Mo3Cu in Pm-3n, #223 by SCAN+rVV10 -> density of states within about 0.2 eV of the Fermi level 0.766 states/eV per atom
YLu2Hg3 in P4/mmm by SevenNet-l3i5 (machine-learned potential) (remark: without LO-TO splitting) -> highest zone-center phonon 118 cm⁻¹
Pd2In3 in P-3m1 by BEEF-vdW -> formation energy -0.42 eV per atom; vs lab value: formation enthalpy = -276.2 kJ/mol (powder, 320 K, liquid-tin solution calorimetry)
Ga4B3P7 in Imm2 by PET-MAD-S 1.6 (machine-learned potential) -> shear modulus (Hill average) 80.54 GPa, Young's modulus (Hill average) 194.0 GPa, Poisson's ratio (Hill average) 0.204, Vickers hardness (empirical estimate) 12.16 GPa, longitudinal speed of sound in a polycrystal 7.465 km/s, transverse speed of sound in a polycrystal 4.552 km/s
YCuSe2 in C2/m, #12 by LDA -> hole mass (harmonic mean over directions) 0.372 m_e
TlMgSbBr6 in P312, #149, at 1 GPa by PBEsol -> volume 32.0 Å³ per atom
TaCu2 in Fmmm, #69 by r²SCAN -> volume 13.7 Å³ per atom
ZrPtAl in P-62m, #189, -2% uniaxial strain along [1-100] by CHGNet 0.3.0 (machine-learned potential) -> energy relative to the unstrained cell 1.003 meV/atom, uniaxial stress, positive in tension -0.873 GPa